Simulation summary

When tetragonal Hf4Fe3Zn [P4/mmm] is calculated with DFT (PBEsol), the elastic stiffness constant C44 is 65.18 GPa, the Voigt-Reuss-Hill Poisson ratio ν_VRH is 0.313, the isotropic aggregate V_P is 4.531 km/s, the polycrystalline transverse sound velocity is 2.366 km/s and the θ_D from elastic constants is 316.1 K.
We ran TPSS on orthorhombic Ti2CuAl [Pmmm] (remark: doubtful: it includes the strain energy of another functional's geometry) and found that its formation enthalpy is -0.22 eV per atom.
When hexagonal AgCu3Au3In [P-6m2] (P = 3 GPa) is calculated with MACE-MPA-0 (machine-learned potential), the atomic volume is 16.1 A^3/atom.
We ran MACE-MPA-0 (machine-learned potential) on tetragonal Zr4RhCo3 [P4/mmm] and found that its lowest optical-branch frequency at the BZ center (negative for an imaginary mode) is 45.92 cm-1.
In experiments on unstrained CsPbCl3 (Pm-3m), the volume is 35.22 Å³/atom (diffraction). When alpha-cesium lead trichloride (uniaxially strained by +3% along [110]) is calculated with DFT (PBEsol), the atomic volume is 35.8 A^3/atom.
We ran DFT (r2SCAN) on orthorhombic MgZn3Se2Te2 [Cmm2] (remark: doubtful) and found that its k at 589 nm is 0.192.
We ran SevenNet-l3i5 (machine-learned potential) on tetragonal niobium monophosphide [I41md] and found that its atomic volume is 16.1 A^3/atom.
When rhombohedral RuNi2AgCu4 [R-3m] is calculated with DFT (r2SCAN), the average DOS within approximately ±0.2 eV of the Fermi level is 0.644 states/eV per atom, the near-E_F spin polarization is -59.96 % and the maximum local spin moment is 1.380 μ_B.